First-principles data

| Compound | Space group | Case | Functional | Result | experimental value |
|---|---|---|---|---|---|
| PtSbSe | P3m1 | substitutional arsenic on the antimony site, site fraction 1/9 | r2SCAN | lattice constant a 3.901 Å; cell parameter along the c axis 4.984 Å; average distance from the dopant site to its 3 nearest neighbors 2.471 Å; ΔV_atom/V_atom -0.763 % | - |
| Ga5PAs3Sb | R3m | Bi substituting for As (site 1 of 3), 1 in 12 | r2SCAN | lattice constant a 4.070 Å; cell parameter along the c axis 49.83 Å; average distance from the dopant site to its 4 nearest neighbors 2.641 Å; ΔV_atom/V_atom 1.751 % | - |
| TiCoGe | P31m | Ga substituting for Ge (next to 6 Co and 3 Ti), 1 in 9 | PBEsol | lattice constant a 6.072 Å; cell parameter along the c axis 3.742 Å; average distance from the dopant site to its 9 nearest neighbors 2.474 Å; ΔV_atom/V_atom 0.180 % | - |
| IrNiGe2 | Pmc2_1 | - | r2SCAN | lattice constant a 3.527 Å; lattice constant b 6.022 Å; cell parameter along the c axis 5.453 Å | - |
| NbO | Pm-3m | substitutional manganese on the niobium site, site fraction 1/12 | r2SCAN | lattice constant a 4.208 Å; average distance from the dopant site to its 4 nearest neighbors 2.125 Å; ΔV_atom/V_atom -0.696 % | - |
| MgPbS2 | C2/m | - | HSE06 | lattice constant a 17.40 Å; lattice constant b 3.881 Å; cell parameter along the c axis 8.012 Å; crystallographic density Dx 5.570 g cm⁻³; average nearest-neighbor distance 2.675 Å; β (conventional cell) 102.2 deg | - |
| HgP2 | P-3m1 | S substituting for P, 1 in 18 | r²SCAN+D3(BJ) | lattice constant a 3.261 Å; cell parameter along the c axis 7.343 Å; average distance from the dopant site to its 3 nearest neighbors 2.273 Å; ΔV_atom/V_atom -1.160 % | - |
| MgLa2ZrO6 | P2_1/c | substitutional barium on the lanthanum site, site fraction 1/8 | r2SCAN | lattice constant a 5.701 Å; lattice constant b 5.789 Å; cell parameter along the c axis 9.894 Å; average distance from the dopant site to its 8 nearest neighbors 2.784 Å; ΔV_atom/V_atom 0.900 % | - |
| Mg2Ni3B | R-3m | - | r2SCAN | lattice constant a 4.834 Å; cell parameter along the c axis 10.23 Å | - |
| PtNi2Ag3O6 | C2/m | - | r2SCAN | lattice constant a 5.230 Å; lattice constant b 9.042 Å; cell parameter along the c axis 6.418 Å | - |
| beta-Mn3Al9Si | - | substitutional chromium on the manganese site, site fraction 1/6 | r2SCAN | lattice constant a 7.467 Å; cell parameter along the c axis 7.708 Å; average distance from the dopant site to its 12 nearest neighbors 2.590 Å; ΔV_atom/V_atom 0.454 % | - |
| MoBr3 | Pmmn | substitutional selenium on the bromine site (site 1 of 4), site fraction 1/24 | r²SCAN+rVV10 | lattice constant a 6.112 Å; lattice constant b 11.36 Å; cell parameter along the c axis 6.590 Å; average distance from the dopant site to its 2 nearest neighbors 2.444 Å; ΔV_atom/V_atom -0.441 % | - |
| ordered PtSe1.75Te0.25 | P3m1 | - | r²SCAN+D3(BJ) | lattice constant a 3.774 Å; cell parameter along the c axis 20.75 Å | - |
| W3GaAl3Ge2 | C2 | substitutional zinc on the aluminum site (next to 3 Ga, 2 Ge and 5 W), site fraction 1/9 | r2SCAN | lattice constant a 4.835 Å; lattice constant b 8.362 Å; cell parameter along the c axis 6.662 Å; average distance from the dopant site to its 10 nearest neighbors 2.729 Å; ΔV_atom/V_atom 0.015 % | - |
| La8GeSe4S3 | R-3m | - | r2SCAN | lattice constant a 8.528 Å; cell parameter along the c axis 21.14 Å | - |
| Sr3V2O8 | R-3m | substitutional rubidium on the strontium site (6-fold site), site fraction 1/12 | r2SCAN | lattice constant a 5.630 Å; cell parameter along the c axis 20.22 Å; average distance from the dopant site to its 6 nearest neighbors 2.770 Å; ΔV_atom/V_atom 1.235 % | - |
| WPt2 | Immm | Fe substituting for Pt, 1 in 18 | PBEsol | lattice constant a 2.751 Å; lattice constant b 3.928 Å; cell parameter along the c axis 8.245 Å; average distance from the dopant site to its 12 nearest neighbors 2.723 Å; ΔV_atom/V_atom -0.810 % | - |
| Mg3Cd3Zn2O8 | Amm2 | - | r2SCAN | lattice constant a 3.144 Å; lattice constant b 6.325 Å; cell parameter along the c axis 17.70 Å | - |
| Mg2PN3 | Cmc21 | - | HSE06 | lattice constant a 9.708 Å; lattice constant b 5.645 Å; cell parameter along the c axis 4.705 Å | a = 9.759, b = 5.635, c = 4.743 Å (diffraction, on the paper's own axes) |
| TiS2 | I4_1/amd | - | PBEsol | lattice constant a 6.798 Å; cell parameter along the c axis 9.606 Å | - |
| RuFeRhGa | F-43m | - | PBEsol | lattice constant a 5.938 Å; crystallographic density Dx 10.46 g cm⁻³; average nearest-neighbor distance 2.571 Å; min. internuclear distance 2.571 Å | - |
| NbSn4S8Se2 | P-3m1 | substitutional lead on the tin site (next to 3 S and 3 Se), site fraction 1/16 | r²SCAN+D3(BJ) | lattice constant a 3.647 Å; cell parameter along the c axis 29.92 Å; average distance from the dopant site to its 6 nearest neighbors 2.695 Å; ΔV_atom/V_atom 0.380 % | - |
| Rb2PbO3 | Pnma | substitutional gallium on the lead site, site fraction 1/4 | r2SCAN | lattice constant a 5.939 Å; lattice constant b 10.76 Å; cell parameter along the c axis 7.409 Å; average distance from the dopant site to its 5 nearest neighbors 1.963 Å; ΔV_atom/V_atom -3.178 % | - |
| ordered WGe0.8Si1.2 | I4mm | substitutional molybdenum on the tungsten site (next to 4 Ge and 6 Si), 10% Mo doping | r2SCAN | lattice constant a 3.256 Å; cell parameter along the c axis 39.78 Å; average distance from the dopant site to its 10 nearest neighbors 2.649 Å; ΔV_atom/V_atom -0.026 % | - |
| Sc2Ti2BiSb | I4mm | - | r2SCAN | lattice constant a 4.075 Å; cell parameter along the c axis 15.55 Å | - |
| Y4As3Sb | Cmmm | Te substituting for As (site 1 of 2), 1 in 12 | r2SCAN | lattice constant a 8.410 Å; lattice constant b 11.90 Å; cell parameter along the c axis 4.203 Å; average distance from the dopant site to its 6 nearest neighbors 3.036 Å; ΔV_atom/V_atom 1.181 % | - |
| Ca2Rh | Fm-3m | Pb substituting for Rh, 1 in 16 | r2SCAN | lattice constant a 6.920 Å; average distance from the dopant site to its 8 nearest neighbors 3.178 Å; ΔV_atom/V_atom 1.798 % | - |
| Sr2Mg4SnGe3 | C222 | Na substituting for Sr, 1 in 6 | r2SCAN | lattice constant a 6.491 Å; lattice constant b 6.478 Å; cell parameter along the c axis 11.58 Å; average distance from the dopant site to its 16 nearest neighbors 3.583 Å; ΔV_atom/V_atom -0.245 % | - |
| stannite Cu2HgSiTe4 | I-42m | substitutional tantalum on the mercury site, site fraction 1/5 | r2SCAN | lattice constant a 6.144 Å; cell parameter along the c axis 11.88 Å; average distance from the dopant site to its 4 nearest neighbors 2.682 Å; ΔV_atom/V_atom 0.056 % | - |
| V5S8 | C2/m | - | r2SCAN | lattice constant a 11.36 Å; cell parameter along the c axis 8.007 Å; β (conventional cell) 133.7 deg | - |
| Ta3Sn | Pm-3n | substitutional nickel on the tin site, site fraction 1/8 | r2SCAN | lattice constant a 5.269 Å; average distance from the dopant site to its 12 nearest neighbors 2.878 Å; ΔV_atom/V_atom -1.357 % | - |
| Hf2Rh2Au | P4/mbm | - | PBEsol | lattice constant a 7.354 Å; cell parameter along the c axis 3.197 Å; crystallographic density Dx 14.60 g cm⁻³; average nearest-neighbor distance 2.669 Å; min. internuclear distance 2.621 Å | - |